DFT results

wurtzite gallium mononitride, +1.5% uniaxial strain along [11-20]; GFN1-xTB (tight binding); mean atomic volume 13.1 Å3/atom; vs observed: unstrained GaN (P63mc): volume 11.52 Å³/atom (diffraction)
rhombohedral BiTi2LaO6 (R32, #155); DFT (r2SCAN); mean atomic volume 12.2 Å3/atom
trigonal Na6S5O (P3, #143), -1% uniaxial strain along [1-100]; MACE-MPA-0 (machine-learned potential); mean atomic volume 22.6 Å3/atom
GaAl3N4 (Cm); PET-OMAD-S (machine-learned potential); mean atomic volume 10.7 Å3/atom
orthorhombic Ge7Si (Pmm2, #25), +3% biaxial strain in the (100) plane; GFN1-xTB (tight binding); mean atomic volume 25.0 Å3/atom
hexagonal zinc telluride (P6_3mc, #186); DFT-LDA; mean atomic volume 27.3 Å3/atom; vs observed: volume 27.59 Å³/atom (diffraction)
In8Te2Se3S3 (P3m1), +0.8% uniaxial strain along [1-100]; PET-MAD-S 1.6+D3(BJ) (machine-learned potential); mean atomic volume 29.7 Å3/atom
orthorhombic Nb3HfS4O4 (Cmmm, #65); DFT-LDA; mean atomic volume 15.2 Å3/atom
trigonal MoW2S6 (P3m1, #156); GFN1-xTB (tight binding) (remark: doubtful: it relaxed to a cell whose proportions differ from the given one's by over 8%); mean atomic volume 17.0 Å3/atom
tetragonal scandium orthoarsenate (I-4, #82); DFT (PBEsol); mean atomic volume 22.4 Å3/atom
trigonal Sn2Ge3Si3 (P3m1, #156), at 2 GPa; MACE-MPA-0 (machine-learned potential); mean atomic volume 24.2 Å3/atom
monoclinic Pt2GeSi (P2_1, #4); DFT (PBEsol); mean atomic volume 15.5 Å3/atom